Simulation summary

With DFT-LDA, we obtain for Ga substituting for Zn (site 1 of 2) in MgZn2S3 (P3m1) (under +1% of biaxial strain in the (0001) plane ({111} on the underlying cubic axes), 1 in 8) (remark: doubtful) an avg. dopant–NN distance (4 neighbors) of 2.423 Å.
With DFT (PBEsol), we obtain for the (010) face of columbite TiO2 (8.4 Å film) an electron affinity χ of 4.52 eV. Experiment gives TiO2 (rutile, P42/mnm) an electron affinity of 4 eV.
With EAM (force field), we obtain for CuAgTi2 (P4mm, no. 99) (remark: doubtful: it relaxed to a cell whose proportions differ from the given one's by over 8%) a B0 of 97 GPa.
Calculations on Cd3SSe2 (Cmc21) with PBE0@PBE yield a calculated lowest direct bandgap of 2.135 eV.
With DFT (PBEsol), we obtain for Si on the Al site in Al4CuPt (I422, no. 97) (1 in 16) a lattice constant a of 6.071 Å, a length of lattice vector c of 4.959 Å, an avg. dopant–NN distance (15 neighbors) of 2.963 Å and a change in cell volume per atom of -0.529 %.
Calculations on AlInN2 (P3m1, no. 156) with DFT (PBE) yield a calculated widest DOS gap near the Fermi level EF of 0.539 eV and a calculated energy separation between the highest filled and lowest empty states of 0.539 eV. Experimentally, Al0.5In0.5N (alloy, wurtzite, P63mc) has an optical gap of 2.56 eV (film, sputtered on sapphire, degenerate n-type 10^20-10^21 cm-3, Burstein-Moss shifted).
With DFT (PBE), we obtain for the (110) face of bcc Nb (9.3 Å film) a surface energy γ of 2.08 J/m2. In experiments on Nb (Im-3m), the mean surface energy is 2.1 J/m² (high temperature, printed temperature unit doubtful).
With DFT (PBEsol), we obtain for a neutral Te-on-Zn antisite (site 6 of 6) in Zn2STe (P3m1) (36-atom cell, from the pure elements) a formation energy of 3.13 eV.
Calculations on the (001) face of B1 LuN (7.1 Å film) with PBE+rVV10L yield a valence band maximum below the vacuum level of 3.36 eV.
Calculations on Ga2AlPAs2 (I-4m2) with DFT (r2SCAN) (remark: doubtful) yield an electron band mass of 0.32 m_0.
Calculations on SnGeN2 (Ima2, no. 46) with PBE0@PBE yield a calculated lowest direct bandgap of 2.833 eV.
With rSCAN, we obtain for a neutral Si vacancy in chalcopyrite MgSiN2 (32-atom cell) a total spin moment ms of the cell of 4 Bohr magnetons and a maximum spin magnetic moment on a single atom of 0.579 Bohr magnetons.
Calculations on a neutral Al vacancy (site 4 of 4) in Al4TaTi (Amm2, no. 38) (36-atom cell, from the pure elements) with SevenNet-l3i5 (machine-learned potential) yield a formation energy of 2.09 eV.
With PET-MAD-S 1.6+D3(BJ) (machine-learned potential), we obtain for an ultrathin sheet of InS (P63/mmc, no. 194) (1 layer) a cleavage energy Ecl of 0.32 J/m2.
With PET-OMAD-S (machine-learned potential), we obtain for SnSi3C4 (R3m) (remark: without LO-TO splitting) a highest phonon wavenumber at q = 0 (without LO–TO splitting) of 882 cm⁻¹.
With MACE-MPA-0 (machine-learned potential), we obtain for Mo3WN4 (P-6m2, no. 187) an E_form of -0.37 eV/atom.
Calculations on an ultrathin sheet of Ge5SiAsP5 (Cm, no. 8) (2 layers) with HSE06@PBE (remark: doubtful) yield an electron affinity χ of 3.98 eV.
Calculations on a neutral Sc vacancy in YSc3B8 (P6/mmm) (24-atom cell, from the pure elements) with rev-vdW-DF2 (remark: doubtful: it includes the strain energy of another functional's geometry) yield a formation energy of 5.33 eV.
With DFT (PBEsol), we obtain for Ge substituting for Ga in CuAu-ordered GaAlN2 (P-4m2) (25% Ge) a calculated widest DOS gap near the Fermi level EF of 2.392 eV and a calculated energy separation between the highest filled and lowest empty states of 0.000 eV.
With DFT (r2SCAN), we obtain for W on the Hf site in Ti4HfN5 (R-3m, no. 166) (1 in 4) a lattice constant a of 3.029 Å, a length of lattice vector c of 37.17 Å, an avg. dopant–NN distance (6 neighbors) of 2.214 Å and a change in cell volume per atom of -0.871 %.
Calculations on a sheet of MgZnCl4 (P2/m) (1 layer) with PBE+D3(BJ) (remark: doubtful) yield a directionally averaged hole effective mass (harmonic mean) of 1.114 m_0.
With r2SCAN+D3(BJ), we obtain for a sheet of Bi2Te3 (R-3m) (3 layers) a valence band maximum below the vacuum level of 5.01 eV. As measured, Bi2Te3 (R-3m) has an ionisation energy of 5.3 eV (photoemission threshold).
Calculations on CsRb3Ba4I12 (Pm) with DFT (PBEsol) yield an electron band mass of 0.96 m_0.
With hybrid DFT (HSE06), we obtain for GaAgSeS (I212121, no. 24) a calculated band gap of 1.84 eV. Measurements on GaAgSeS (alloy, I-42d) find a band gap of 2.33 eV (nanostructure, UV-vis absorption edge extrapolation).